DFT results

Within HSE12, an ultrathin sheet of SnCl2 in C2/m (2 ML) is found to have a calculated direct gap E_g,dir of 3.762 eV. Experiment gives bulk SnCl2 (Pnma) a band gap of 3.9 eV.
CuC3NH4I in P-1 was studied in HISS, where its calculated direct gap E_g,dir equals 2.931 eV.
The (001) surface of RbHgBr3 in C2/m (10.2 Å film) was studied in WC, where its calculated direct gap E_g,dir equals 2.522 eV.
Within DFT-HSE06, a (11-20) slab of CeTi2O6 in P-31m (10.1-Å-thick slab) is found to have a calculated direct gap E_g,dir of 3.726 eV. When bulk CeTi2O6 (C2/m) is measured, the band gap is 2.7 eV.
Within DFT-HSE06, the (100) surface of Sr2ZnWO6 in I4/m (5.5 Å film) is found to have a calculated direct gap E_g,dir of 4.639 eV.
Within DFT-HSE06, a (0 1 0) slab of ordered Cs0.4Li0.6Br in C2/m (6.5-Å-thick slab) is found to have a calculated direct gap E_g,dir of 4.976 eV.
Within DFT-HSE06, the (110) surface of Nb2RuTe4 in C2/m (10.6 Å film) (remark: doubtful) is found to have a calculated direct gap E_g,dir of 0.452 eV.
Within HSEsol, MgAcReO6 in P312 is found to have a calculated direct gap E_g,dir of 3.127 eV.
Within HISS+SOC, the (010) surface of BeGeN2 in Pna21 (14.8 Å film) is found to have a calculated direct gap E_g,dir of 4.679 eV. When bulk BeGeN2 (Pmc21) is measured, the band gap is 4.9 eV (powder, diffuse reflectance).
Within DFT-r2SCAN, a (0 0 1) slab of InSb in P42/mnm (11.6-Å-thick slab) is found to have a calculated direct gap E_g,dir of 0.507 eV. When bulk InSb (F-43m) is measured, the band gap is 0.17 eV (298 K, direct).
Within HSE06+D3, TeAsI in P21/m is found to have a calculated direct gap E_g,dir of 1.344 eV.
B5As3Sb2 in C2 was studied in DFT-PBEsol, where its calculated direct gap E_g,dir equals 1.766 eV.
Sb4S2SeTe3 in Cm was studied in r2SCAN+D3(BJ), where its calculated direct gap E_g,dir equals 0.770 eV.
A (0 0 1) slab of NaSnF2Cl in P21/m (7.7-Å-thick slab) was studied in HISS, where its calculated direct gap E_g,dir equals 5.369 eV.
A (11-20) slab of ScInS2 in R-3m (5.5-Å-thick slab) was studied in DFT-HSE06, where its calculated direct gap E_g,dir equals 1.681 eV.
The (11-20) surface of Al3BN2P2 in P3m1 (6.6 Å film) was studied in DFT-HSE06, where its calculated direct gap E_g,dir equals 2.457 eV.
Li2TaO3 in C2/m was studied in DFT-HSE06, where its calculated direct gap E_g,dir equals 2.074 eV.
The (11-20) surface of KAcSeTe in R3m (4.6 Å film) was studied in DFT-PBEsol, where its calculated direct gap E_g,dir equals 2.459 eV.
The (110) surface of Mg3BN3 in P4/mmm (6.5 Å film) was studied in DFT-HSE06, where its calculated direct gap E_g,dir equals 2.177 eV.
A (1 0 0) slab of Cs3H2F in I4/mmm (4.3-Å-thick slab) was studied in HSEsol, where its calculated direct gap E_g,dir equals 3.332 eV.
A (1 0 0) slab of NaAgN2O4 in Fdd2 (3.8-Å-thick slab) was studied in DFT-PBEsol, where its calculated direct gap E_g,dir equals 2.306 eV.
Within DFT (LDA), PtS2 in P63mc is found to have a calculated direct gap E_g,dir of 0.872 eV.
Within DFT-HSE06, the (100) surface of K3InBr4 in I4/mmm (6.5 Å film) is found to have a calculated direct gap E_g,dir of 3.909 eV.
Within HISS+SOC, NaLi2Sb in Fm-3m is found to have a calculated direct gap E_g,dir of 2.660 eV.
YAgSe2 in P212121 was studied in DFT-HSE06, where its calculated direct gap E_g,dir equals 2.096 eV.
Within HISS, MgTl2Cl4 in C2/m is found to have a calculated direct gap E_g,dir of 5.020 eV and a harmonic average of the effective mass of holes over crystal directions of 0.996 mₑ.
Within DFT-HSE06, a (1 1 0) slab of NaO in Cmce (10.7-Å-thick slab) is found to have a calculated direct gap E_g,dir of 3.249 eV.
Within BEEF-vdW, the (010) surface of Sc2In2GaN5 in Immm (9.1 Å film) is found to have a calculated direct gap E_g,dir of 0.945 eV.
A (0 1 0) slab of ordered Rb0.2Na0.8I in C2/m (9.3-Å-thick slab) was studied in HSE03, where its calculated direct gap E_g,dir equals 4.005 eV.
Within sX-LDA, a (0 1 0) slab of AgIn2Te3I in Cm (11.1-Å-thick slab) is found to have a calculated direct gap E_g,dir of 0.932 eV.
Within HSEsol, a (1 1 0) slab of CsAuC2 in P4/mmm (6.7-Å-thick slab) is found to have a calculated direct gap E_g,dir of 2.978 eV.
Within DFT-HSE06, ordered Mg0.25Zn0.75S in Cm is found to have a calculated direct gap E_g,dir of 3.513 eV. Measurements on Mg0.25Zn0.75S (alloy, P63mc) find a band gap of 3.95 eV (film, 300 K, optical transmission).